First-principles data

When the (010) surface of KBiO2 (C2/c) is calculated with DFT-r2SCAN, the ionization potential is 4.02 eV.
We ran r2SCAN+U+rVV10 on the (1-10) surface of V2W2O11 (P-1) and found that its ionization potential is 8.43 eV.
We ran r2SCAN+rVV10 on the (010) surface of GaSeI (Pca21) and found that its ionization potential is 6.35 eV.
When the (01-12) surface of BeCO3 (beryllium carbonate) (P3121, No. 152) is calculated with r2SCAN+rVV10, the ionization potential is 7.60 eV.
We ran r2SCAN+rVV10 on a B2SO6(110) slab (P21/c, No. 14) and found that its ionization potential is 8.69 eV.
We ran DFT-r2SCAN on the (010) surface of CaMgAl2Si2N6 (Pc) and found that its ionization potential is 4.74 eV.
When a RbTl2BiSe3(100) slab (P213, No. 198) is calculated with r2SCAN+rVV10, the ionization potential is 4.59 eV.
We ran DFT-r2SCAN on the (110) surface of Ta2O5 (tantalum pentoxide) (C2/m, No. 12) and found that its ionization potential is 6.76 eV.
We ran DFT-r2SCAN on a calcite lutetium borate(10-14) slab and found that its ionization potential is 6.52 eV.
We ran r2SCAN+rVV10 on a Na2S·5H2O(112) slab (Cmcm, No. 63) and found that its ionization potential is 4.61 eV.
When an orthorhombic silver sulfate(111) slab is calculated with DFT-r2SCAN, the ionization potential is 5.71 eV.
We ran r2SCAN+rVV10 on the (100) surface of GeTa2O6 (C2/c) and found that its ionization potential is 6.28 eV.
When a Lu3Bi5O12(110) slab (I-43m, No. 217) is calculated with DFT-r2SCAN, the ionization potential is 4.95 eV.
We ran DFT-r2SCAN on a MgTa2O4(010) slab (Pnnm, No. 58) and found that its ionization potential is 2.76 eV.
We ran r2SCAN+rVV10 on a Ba3CoO5(100) slab (P4/ncc, No. 130) and found that its ionization potential is 3.45 eV.
We ran r2SCAN+rVV10 on an orthorhombic cesium tin bromide(100) slab and found that its ionization potential is 5.33 eV. Experimentally, CsSnBr3 (cubic perovskite, Pm-3m) has an ionisation energy of 5.82 eV (film, UPS with fitted band onset).
When a MgZnTe2(102) slab (I-42d, No. 122) is calculated with r2SCAN+rVV10, the ionization potential is 5.73 eV.
We ran DFT-r2SCAN on a BiCuBr4(001) slab (P-1, No. 2) and found that its ionization potential is 5.90 eV.
When a sulvanite Cu3VS4(100) slab is calculated with DFT-r2SCAN, the ionization potential is 4.55 eV.
When a Sr3AlSb3(001) slab (Cmce, No. 64) is calculated with r2SCAN+rVV10, the ionization potential is 3.73 eV.
We ran DFT-r2SCAN on the (111) surface of In4GeS4 (Pa-3) and found that its ionization potential is 5.65 eV.
We ran DFT-r2SCAN on a LaPaO4(01-12) slab (R-3m, No. 166) and found that its ionization potential is 6.22 eV.
We ran DFT-r2SCAN on a CuGaSi2O6(110) slab (C2/c, No. 15) and found that its ionization potential is 4.76 eV.
We ran DFT-r2SCAN on a LuZnGaO4(100) slab (P21/c, No. 14) and found that its ionization potential is 6.83 eV.
When a CsIn8As7Te2(001) slab (P-4m2, No. 115) is calculated with DFT-r2SCAN, the ionization potential is 1.82 eV.
We ran r2SCAN+rVV10 on a B1 scandium nitride(100) slab and found that its ionization potential is 3.74 eV.
We ran r2SCAN+U on a Mg3MnO4(021) slab (Cmmm, No. 65) and found that its ionization potential is 3.77 eV.
When the (100) surface of Ba3Ti2O6(O2) (C2/m, No. 12) is calculated with r2SCAN+U+rVV10, the ionization potential is 4.48 eV.
We ran DFT-r2SCAN on a Cs4KVWO4F8(110) slab (Pmm2, No. 25) and found that its ionization potential is 5.27 eV.
When a Sr10As2S7(10-1) slab (P21/c, No. 14) is calculated with DFT-r2SCAN, the ionization potential is 3.35 eV.
When a CaCu2S2(01-11) slab (P-3m1, No. 164) is calculated with r2SCAN+rVV10, the ionization potential is 3.94 eV.
We ran DFT-r2SCAN on a TlBa4In3O10(110) slab (Pma2, No. 28) and found that its ionization potential is 3.85 eV.